DFT results

Compound, Symmetry, Case, Functional, Remark, Result, lab value
monoclinic Ti3LaO6, "C2/c, no. 15", -, r2SCAN+U, -, largest atomic moment 0.66 μB; magnetisation 0.00 T; lead of parallel spins over the best other order -99 meV per magnetic atom, -
cubic CdAu, "P2_13, no. 198", (201) surface, DFT-r2SCAN, -, surface energy 0.7 J/m², -
cubic ZrBaF6, "Fm-3m, no. 225", -, DFT-r2SCAN, -, volume 25 Å³ per atom, "ZrBaF6 (Cmme): volume 15.02 Å³/atom (293 K, diffraction)"
orthorhombic RhCa2O5, "Pna2_1, no. 33", (110) surface, DFT-r2SCAN, -, surface energy 0.8 J/m², -
tetragonal Pd5NiTe, "P4/mmm, no. 123", "double counting: fixed, bands: r2scan, kelvin: 600", r2SCAN+DMFT at 600 K with a fixed double counting, -, "magnetic ions' share of the states at the poorer edge of the gap by DMFT, taken as 0 if there is no gap or a wide band sets it 0.00 %", -
ScZrTiFe6, I-4m2, -, DFT-r2SCAN, -, formation energy -0.2 eV per atom, -
KGd2Cl4, C2/m, -, DFT-r2SCAN, -, largest atomic moment 7.19 μB; magnetisation 0.00 T; lead of parallel spins over the best other order -66 meV per magnetic atom, -
Na4CrOsW2O12, P-1, -, r2SCAN+U, -, formation energy -2.1 eV per atom, -
triclinic V2Zn2O7, "P-1, no. 2", -, DFT-r2SCAN, -, net magnetic moment 0.0 μB per atom, -
triclinic GaYSrTe4, "P-1, no. 2", -, DFT-r2SCAN, -, volume 37 Å³ per atom, -
tetragonal VZn3O5, "I4_1/a, no. 88", -, r2SCAN+U, the magnetic order is undecided, net magnetic moment 0.1 μB per atom, -
HfMnNiZn2Ge4, Amm2, -, DFT-r2SCAN, -, formation energy -0.3 eV per atom, -
orthorhombic SiB2O5, "P2_12_12_1, no. 19", -, DFT-r2SCAN, -, density 2.78 g/cm³; energy above competing phases 74 meV/atom; cohesive energy 6.56 eV/atom, -
MnGeN2, Pna21, -, DFT-r2SCAN, -, formation energy -0.4 eV per atom, -
Mg2HfMoCo4, P4/mmm, -, DFT-r2SCAN, -, formation energy 0.0 eV per atom, -
tetragonal Cu3Ni2Fe3, "P4/mmm, no. 123", -, DFT-r2SCAN, -, volume 11 Å³ per atom, -
tetragonal GeWTe3, "P4/nmm, no. 129", -, r2SCAN+rVV10, -, net magnetic moment 0.0 μB per atom, -
monoclinic GaTaHf3Si, "C2, no. 5", (10-1) surface, DFT-r2SCAN, -, work function 3.7 eV, -
rhombohedral Ag2Se3, "R-3m, no. 166", no spin, r2SCAN+rVV10, -, volume 22 Å³ per atom, -
rhombohedral BeLiPO4, "R3, no. 146", -, an optimally tuned hybrid, -, calculated band gap 10.5 eV, -
hexagonal ScCuSrF6, "P-62m, no. 189", -, DFT-r2SCAN, -, calculated least direct gap 1.03 eV, -
VTlH, Pmm2, -, DFT-r2SCAN, -, formation energy -0.1 eV per atom, -
Ti4O, Cmce, (221) surface, DFT-PBEsol, -, surface energy 2.1 J/m², -
monoclinic Al3LaTe6, "P2_1/c, no. 14", -, r2SCAN+rVV10, -, density 4.94 g/cm³; energy above competing phases 9 meV/atom; cohesive energy 3.91 eV/atom, -
TaFeB, P-62m, -, DFT-r2SCAN, -, net magnetic moment 0.1 μB per atom, -
orthorhombic CoLiN, "Pnma, no. 62", -, DFT-r2SCAN, -, net magnetic moment 0.0 μB per atom, -
TaSe, R-3m, -, r2SCAN+rVV10, -, density 10.27 g/cm³; energy above competing phases 62 meV/atom; cohesive energy 6.21 eV/atom; states at Fermi level 0.34 per eV per atom, -
tetragonal NbPdO4, "I4_1md, no. 109", -, DFT-r2SCAN, -, calculated band gap 0.2 eV, -
monoclinic InSc2Te5, "C2/m, no. 12", no spin, r2SCAN+rVV10, -, formation energy -1.0 eV per atom, -
rhombohedral V3BeLi6O3H6F23, "R3, no. 146", -, DFT-HSE06, -, net magnetic moment 0.0 μB per atom, -
cubic Sn4Pd4VHf3, "P-43m, no. 215", (311) surface, DFT-r2SCAN, -, surface energy 1.7 J/m², -
NdYSc2O6, R3, -, DFT-r2SCAN, -, volume 13 Å³ per atom, -